2-manganese tetraphosphide(100) slab, P-terminated, with P and P beneath, from the bulk band edges
functional: HSE
electron affinity: 4.18 eV

schafarzikite-type zinc antimonite, Sb_Zn
functional: DD-RSH-CAM
transition level above valence band (+3/+1): 2.70 eV
transition level below conduction band (+3/+1): 1.65 eV
transition level above valence band (+1/-1): 3.87 eV
transition level below conduction band (+1/-1): 0.48 eV

rhombohedral LAO (space group #167), Sr_La–V_O center
functional: r²SCAN
lowest energy found relative to the nearest pair (charge +1, 4.56 Å apart): 0.04 eV
lowest energy found relative to the nearest pair (charge +1, 4.64 Å apart): 0.06 eV
lowest energy found relative to the nearest pair (charge +1, 4.65 Å apart): 0.05 eV
lowest energy found relative to the nearest pair (charge +1, 4.74 Å apart): 0.06 eV

hexagonal zirconium monoxide
functional: r²SCAN
volume: 12.9 Å³ per atom
observed: ZrO (Fm-3m): volume 12.33 Å³/atom (diffraction)

Ca3Au3In (space group Pnma), (101) surface, ending in 2 Au over Au
functional: r²SCAN
tensile surface stress averaged over directions: 0.2 N/m

Ca₄SiN₄ (space group #14), La_Ca, 4e site (0.05, 0.08, 0.38)
functional: r2SCAN with HSE06 band edges
transition level above valence band (+1/0): 2.43 eV
transition level below conduction band (+1/0): 0.03 eV

monoclinic hafnia, F_O–La_Hf center
functional: HSE
remark: the host may rearrange around F_O–La_Hf(+2); the host may rearrange around La_Hf(+1)
binding energy (positive if they attract) (F_O(+1) + La_Hf(+1) → F_O–La_Hf(+2)): 0.20 eV

ZrO2 (space group Pca21), Cu on Zr's site
functional: r2SCAN with HSE06 band edges
remark: further charges may be stable
transition level below conduction band (-2/-3): 1.79 eV

W0.744Sn0.256S2 (space group R3m), random alloy
functional: r2SCAN+rVV10
remark: The semilocal gap was 0.10 eV narrower at other k-points than at the end members' valleys, so the gap is too wide by about that
mixing energy: 149.4 meV/atom
interaction parameter: 2.351 eV per shared site
density: 6.56 g/cm³
volume above Vegard's law: 1.6 %

C₄H₆Mn₂O₆(102̄) slab (space group #14), H-terminated, with O beneath
functional: r2SCAN+U+rVV10
filled surface states above valence top: 0.32 eV
tensile surface stress averaged over directions: 0.1 N/m

BaYPd₂As₂(101̄0) slab (space group #164), PdAs-terminated, with BaY beneath
functional: r²SCAN
outer atoms move out from slab middle (Pd): -0.24 Å
outer atoms move out from slab middle (As): -0.09 Å

CuAu-type In₀.₅Ga₀.₅As, V_In, ordered alloy structure
functional: r²SCAN
remark: v_In can rearrange into a lower defect
transition level above valence band (-1/-2): 0.32 eV